Simulation summary

DFT-HSE06 run on cotunnite (lead dichloride) finished: calculated band gap = 4.83 eV; vs expt.: band gap = 4.86 eV (probably a direct gap, at an unstated temperature, from optical spectra, on microcrystals embedded in NaCl)
DFT-r2SCAN run on Nb2FeB2H (P4/mbm) finished: volume = 9.7 Å³ per atom
r2SCAN+U run on Cs5Co2O7 (Fmmm) finished: magnetic moment = 0.07 μB per atom
r2SCAN+rVV10 run on BaMnO2 (P4/mmm) finished: volume = 15.1 Å³ per atom
r2SCAN+U run on CrTiTaO6 (P42nm) finished: largest atomic moment = 2.43 μB, magnetisation = 0.00 T, lead of parallel spins over the best other order = -2 meV per magnetic atom
HSEsol run on Li4AgI5 (I-4) finished: volume = 32.1 Å³ per atom
DFT-PBE run on LiBe2BO4 (Pc) finished: density = 2.89 g/cm³, energy above competing phases = 44 meV/atom, cohesive energy = 5.99 eV/atom
DFT-PBE run on CsBi (I41/a) finished: density = 5.41 g/cm³, energy above competing phases = 2 meV/atom, cohesive energy = 2.02 eV/atom
DD-RSH-CAM with spin-orbit coupling run on BaSnS2 (P21/c) finished: calculated excess of the least direct gap over the band gap by DD-RSH-CAM = 0.18 eV
DFT-r2SCAN run on Ir2SbAsTe2 (P21) finished: bulk modulus = 140 GPa
r2SCAN+rVV10 run on Na6OTe2 (Fm-3m) finished: bulk modulus = 22 GPa
DFT-PBE run on GaV4S8 (F-43m) finished: density = 3.82 g/cm³, energy above competing phases = -1 meV/atom, cohesive energy = 4.67 eV/atom, states at Fermi level = 0.27 per eV per atom
r2SCAN+rVV10 run on Ra2AgSb (Fm-3m) finished: density = 7.44 g/cm³, energy above competing phases = 47 meV/atom, cohesive energy = 3.08 eV/atom
r2SCAN+rVV10 run on KMn4AsSe3 (I4mm) finished: density = 4.53 g/cm³, cohesive energy = 3.72 eV/atom, states at Fermi level = 0.144 per eV per atom
DFT-HSE06 run on Na2SrP2 (I4/mmm) finished: magnetic moment = 0.00 μB per atom
DFT-PBEsol run on Y2Mn2NiSi3 (P4/nmm) (remark: the magnetic order is undecided) finished: largest atomic moment = 1.77 μB, magnetisation = 0.00 T, size of the spin polarisation at Fermi level = 0.0 %, lead of parallel spins over the best other order = -1 meV per magnetic atom
DFT-HSE06 run on La3TeS2Br3 (P21/m) finished: calculated least direct gap = 2.97 eV
DFT-r2SCAN run on uranium boron carbide (Pnma), anion: C finished: energy of hydrolysis to CH4 = -3.06 eV per H₂O
r2SCAN+U run on Fe5O4(BO3)2 (P1) finished: volume = 12.4 Å³ per atom
a fit to the RPA's screening (on r2SCAN's bands) run on Cs2AgBiF6 (Fm-3m) finished: inverse range of the screening = 1.30 Å⁻¹
r2SCAN+rVV10 run on La2NiO4 (I4/mmm) finished: formation energy = -3.03 eV per atom
DFT-HSE06 run on BeB2C2 (Pm) finished: calculated least direct gap = 3.18 eV
DFT-PBEsol run on Sc2Co6Zn11 (Cm) finished: magnetic moment = 0.31 μB per atom
DFT-r2SCAN run on Mn3V3O8 (C2/m) finished: density = 4.85 g/cm³, energy above competing phases = 1 meV/atom, cohesive energy = 5.69 eV/atom